Q: What does revTPSS give for Nb5W3 (R32, #155)?
A: The density of states within about 0.4 eV of the Fermi level is 1.056 states/eV per atom and the energy of mixing from W and Nb in the Pm-3n structure is 81.93 meV/atom.

Task: estimate the MS1 result for RuO2 (ruthenium dioxide) (P4_2/mnm, #136) (+3% biaxial (110) strain at constant perpendicular cell length).
Answer: density of states within about 0.2 eV of the Fermi level 0.434 states/eV per atom, energy relative to the unstrained cell 38.17 meV/atom and mean in-plane stress, positive in tension 18.72 GPa

Q: What does AM05 give for YSeCl (F-43m) (on the lattice of LaSeCl)?
A: The onset of strong absorption (10 per μm) is 2.969 eV, the reflectance at 589 nm is 22.10 %, the refractive index at 589 nm is 2.774, the extinction coefficient at 589 nm is 0.000, the refractive index at 193 nm is 1.411 and the extinction coefficient at 193 nm is 1.503.

Task: estimate the HSE06 result for Ni2AuAg3 (P4/mmm).
Answer: net magnetic moment 0.36 μB per atom

Task: estimate the r2SCAN result for YHfCu4 (P4/mmm, #123).
Answer: resistivity from phonons at 300 K (in the basal plane) 17.55 μΩ cm, resistivity from phonons at 300 K (along c) 58.09 μΩ cm, electron-phonon coupling constant λ 0.233 and electrons' mean free path at 300 K 9.553 nm

Task: estimate the r2SCAN result for Nd2Ru2GeSi (P4mm, #99) (P = 4 GPa) (remark: doubtful: the cell isn't fully relaxed).
Answer: volume 20.1 Å³ per atom

Q: What does CAM-B3LYP give for V2MoO8 (Cmm2) (+2% uniaxial strain along [001], other dimensions held)?
A: The theoretical smallest direct gap is 5.725 eV.

Task: estimate the PBEsol result for RbAlSiO4 (I-4, #82).
Answer: volume 16.3 Å³ per atom

Task: estimate the r2SCAN result for Cd2Zn4S3Te3 (P3m1, #156).
Answer: mean electron effective mass 0.14 electron masses

Task: estimate the rVV10 result for BaAl2SnO6 (P-3m1, #164).
Answer: mean electron effective mass 0.39 electron masses

Task: estimate the r2SCAN+D3(BJ)-ATM result for perovskite potassium tantalate (remark: without LO-TO splitting).
Answer: highest zone-center phonon frequency 537 cm⁻¹
Measurements on KTaO3 (Pm-3m) find a highest zone-centre phonon of 546 cm⁻¹ (single crystal, 300 K, hyper-Raman scattering).

Task: estimate the PBEsol result for AuAgIn4 (P4/mmm, #123).
Answer: volume 23.4 Å³ per atom

Task: estimate the PBEsol result for Ta3In (P4/mmm, #123) (under biaxial strain of -2.4% in the (100) plane) (remark: without LO-TO splitting).
Answer: highest zone-center phonon frequency 189 cm⁻¹

Q: What does r2SCAN give for YHfB4 (Immm, #71)?
A: The resistivity at 300 K is 9.1 μΩ cm.

Q: What does r2SCAN give for Ti2NbAl9 (Fmmm)?
A: The density of states within about 0.4 eV of the Fermi level is 0.335 states/eV per atom, the highest zone-centre vibration of the computed cell is 383.0 cm⁻¹ and the energy of mixing from TiAl3 and NbAl3 in the I4/mmm structure is 0.079 meV/atom.

Task: estimate the vdW-DF-cx result for CdSnAsSb (I2_12_12_1, #24) (remark: doubtful: it includes the strain energy of another functional's geometry).
Answer: formation energy 0.00 eV per atom

Task: estimate the LDA result for Co2FeSi (Fm-3m, #225).
Answer: net magnetic moment 1.17 μB per atom
Experimentally, it has a saturation moment per atom of 1.49 μB.

Q: What does PET-OMat-S (machine-learned potential) give for IrIn2 (I4/mcm)?
A: The volume is 20.9 Å³ per atom.

Task: estimate the PBEsol result for Zr3Pt (Pm-3n) (remark: doubtful: the average over energy may be far from the value at the Fermi level itself, and can even change the other way).
Answer: density of states within about 0.2 eV of the Fermi level 1.127 states/eV per atom

Task: estimate the HSE06 result for Tl3In2Cl2Br3 (Cm, #8) (under biaxial strain of -2.4% in the (001) plane).
Answer: theoretical smallest direct gap 2.444 eV, energy relative to the unstrained cell 3.200 meV/atom and mean in-plane stress, positive in tension -0.587 GPa

Q: What does r2SCAN give for wurtzite BeO (P63mc) (+1% biaxial strain in the (10-10) plane)?
A: The lowest optical phonon at the zone centre (negative if imaginary) is 335.8 cm⁻¹, the mean electronic relative permittivity is 2.952 and the long-wavelength refractive index (mean over directions) is 1.718.
As measured, unstrained BeO (P63mc) has an electronic permittivity of 2.95 (square of refractive index). As measured, unstrained BeO (hexagonal, P63mc) has a refractive index of 1.72 (at 589 nm).

Task: estimate the DD-r2SCANH result for HgBr3 (C2, #5).
Answer: theoretical band gap 3.89 eV

Q: What does PBEsol give for SrRh2Sn2 (I4/mmm, #139)?
A: The resistivity times mean free path, ρλ (in the basal plane) is 24.18 10⁻¹⁶ Ω m², the resistivity times mean free path, ρλ (along c) is 16.76 10⁻¹⁶ Ω m², the Poisson's ratio (Hill average) is 0.306, the longitudinal speed of sound in a polycrystal is 4.162 km/s, the transverse speed of sound in a polycrystal is 2.199 km/s and the elastic Debye temperature is 260.8 K.

Q: What does PBEsol give for Pt2Cu5Ni (I4/mmm) (+2% biaxial strain in the (100) plane, other dimensions held) (remark: doubtful: two programs disagree under PBEsol)?
A: The energy relative to the unstrained cell is 13.33 meV/atom.

Task: estimate the r2SCAN result for Cd2HgSeTe2 (P3m1, #156) (remark: without LO-TO splitting).
Answer: highest zone-center phonon frequency 165 cm⁻¹

Q: What does HSE06 give for HfMoC (Fmmm)?
A: The volume is 12.9 Å³ per atom.

Task: estimate the r2SCAN+SOC result for RuB2 (ruthenium diboride) (Pmmn, #59) (under biaxial strain of +1% in the (100) plane).
Answer: density of states within about 0.2 eV of the Fermi level 0.185 states/eV per atom, energy relative to the unstrained cell 3.671 meV/atom and mean in-plane stress, positive in tension 6.621 GPa

Q: What does LDA give for Ca4N2HI (R-3m, #166)?
A: The theoretical smallest direct gap is 2.128 eV.

Q: What does LDA give for Sr3PdAs4 (Immm, #71)?
A: The density of states within about 0.2 eV of the Fermi level is 0.285 states/eV per atom.

Q: What does r2SCAN give for BaCaAg2As2 (P-3m1, #164) (under biaxial strain of +2% in the (11-20) plane) (remark: doubtful: the gap is so narrow that the bands may be crossed or inverted)?
A: The theoretical smallest direct gap is 0.068 eV.

Task: estimate the MACE-MPA-0 (machine-learned potential) result for TiCuB (Cmcm) (-2.25% biaxial strain in the (001) plane).
Answer: volume 10.6 Å³ per atom

Task: estimate the r2SCAN result for ordered MgSe0.5Te0.5 (R-3m, #166) (+1% uniaxial strain parallel to [1-100]).
Answer: mean transverse strain -0.220 %